Calculated properties

- α-calcium, -3% uniaxial strain along [001]: DFT-r2SCAN density of states within about 0.2 eV of the Fermi energy 1.191 states/eV per atom, E(ε) − E(0) 0.773 meV/atom, uniaxial stress (tension positive) -0.193 GPa
- WGeSi (I4mm): DFT-r2SCAN density of states within about 0.2 eV of the Fermi energy 0.096 states/eV per atom
- ThCd2 (P6/mmm): DFT-r2SCAN (remark: doubtful) density of states within about 0.2 eV of the Fermi energy 0.817 states/eV per atom, average electron speed at the Fermi level 4.266 10⁵ m/s
- A15 Ta<sub>3</sub>Sb: MS2 density of states within about 0.2 eV of the Fermi energy 0.358 states/eV per atom
- Ag2In2Bi (P3m1): revPBE density of states within about 0.2 eV of the Fermi energy 0.404 states/eV per atom
- TiTaAl<sub>4</sub> (#38), -1% uniaxial strain along [010]: vdW-DF-C09 density of states within about 0.2 eV of the Fermi energy 0.414 states/eV per atom
- L12 Fe<sub>3</sub>Pt (#221), +1.2% biaxial strain in the (001) plane: DFT-r2SCAN density of states within about 0.2 eV of the Fermi energy 0.880 states/eV per atom, average electron speed at the Fermi level 3.319 10⁵ m/s, spin polarisation near the Fermi level -73.27 %, maximum local spin moment 3.008 μB; vs experimental value: unstrained Fe3Pt (Pm-3m): ordered moment 2.7 μB (for Fe)
- PdPt<sub>4</sub>Ni<sub>3</sub> (#99): DFT (LDA) density of states within about 0.2 eV of the Fermi energy 1.722 states/eV per atom, spin polarisation near the Fermi level -31.94 %, maximum local spin moment 0.603 μB